Crystal & Space group & System & Functional & Remark & Result & observed \\
\hline
9R-BaRuO$_{3}$ & - & under uniaxial strain of -3.6% in the [11$\bar{2}$0] direction & vdW-DF3-opt1 & doubtful: the average over energy may be far from the value at the Fermi level itself, and can even change the other way & DOS near E$_{F}$ (about ±0.4 eV) 0.587 states/eV per atom & - \\
BaMgSe$_{2}$O$_{6}$ & #148 & - & HSE06 & - & volume 15.0 Å³/atom & - \\
cinnabar-type CdTe & #152 & uniaxially strained by +1% along [1$\bar{1}$00], zero transverse strain & LDA & - & E$_{strain}$ 3.388 meV/atom; uniaxial stress (tension positive) -1.322 GPa & - \\
CaCu$_{4}$In & #216 & under uniaxial strain of -1.5% in the [001] direction & WC & - & DOS near E$_{F}$ (about ±0.2 eV) 0.481 states/eV per atom & - \\
A15 Nb$_{3}$Sn & #223 & under uniaxial strain of -1% in the [111] direction & MACE-MPA-0 (machine-learned potential) & - & volume 18.9 Å³/atom & unstrained Nb3Sn (Pm-3n): volume = 18.49 Å³/atom (diffraction) \\
hexagonal FeGe & P6/mmm & - & MACE-MPA-0 (machine-learned potential) & without LO-TO splitting & top zone-centre optical mode 324 cm⁻¹ & FeGe (cubic B20, P213): highest zone-centre phonon = 290 cm⁻¹ (single crystal, far-infrared reflectivity) \\
CaTiIr$_{2}$ & #123 & - & HSE06 & doubtful: it includes the strain energy of another functional's geometry & formation energy -0.72 eV per atom & - \\
In$_{2}$GeO & #166 & - & r²SCAN & - & formation energy -0.55 eV per atom & - \\
Hf4AuN2S & P-6m2 & - & PBEsol & - & DOS near E$_{F}$ (about ±0.2 eV) 0.400 states/eV per atom; G$_{H}$ 102.3 GPa; isotropic Young's modulus in the Voigt–Reuss–Hill (VRH) scheme 262.2 GPa; single-crystal elastic constant C11 312.5 GPa; single-crystal elastic constant C12 129.3 GPa; single-crystal elastic constant C13 142.7 GPa & - \\
ZrNiCuZn & F-43m & - & PET-OMat-S (machine-learned potential) & - & G$_{H}$ 26.24 GPa; isotropic Young's modulus in the Voigt–Reuss–Hill (VRH) scheme 73.86 GPa; single-crystal elastic constant C11 156.3 GPa; single-crystal elastic constant C12 121.7 GPa; single-crystal elastic constant C44 34.66 GPa; Poisson's ratio from the Hill-averaged bulk and shear moduli 0.408 & - \\
NiRe2O8 & P-3m1 & +2% biaxial strain in the (0001) plane & HSE06 & - & magnetization M 0.18 μB per atom & - \\
MgMoRu$_{2}$ & #123 & - & rSCAN & - & DOS near E$_{F}$ (about ±0.2 eV) 0.511 states/eV per atom; average band velocity magnitude at E$_{F}$ 3.798 10⁵ m/s & - \\
alpha-GeSe & Pnma & -1% biaxial strain in the (001) plane & HSE06 & - & computed energy band gap 1.34 eV & unstrained GeSe (Pnma): band gap = 1.0 eV (single crystal, optical absorption) \\
HfZr2Al & P4/mmm & - & r²SCAN & - & lowest optical phonon frequency at Γ (imaginary shown as negative) 144.8 cm⁻¹; phonon-induced electrical resistivity parallel to the basal plane at 300 K 34.89 μΩ-cm; c-axis resistivity due to electron-phonon scattering at 300 K 42.73 μΩ-cm; electron-phonon interaction constant lambda 0.453; electron mean free path at 300 K 4.124 nm & - \\
BaSrLu$_{2}$Se$_{6}$ & #8 & cell parameters taken from BaSrSc$_{2}$Se$_{6}$ & HSE06 & - & computed E$_{g}$^dir 2.910 eV & - \\
1T-SnSe$_{2}$ & #164 & under uniaxial strain of -1% in the [0001] direction & r²SCAN+D3(BJ) & - & unit-cell parameter a 3.829 Å; density 5.872 g/cm3; mean nearest-neighbor separation 2.713 Å; shortest Sn–neighbor distance in the first coordination shell 2.713 Å; first-shell Sn bond distance (max.) 2.713 Å; strain averaged over the two transverse directions 0.098 % & unstrained SnSe2 (CdI2 type (C6), P-3m1): a = 3.811 Å; unstrained SnSe2 (trigonal, P-3m1): density = 6.01 g/cm³ \\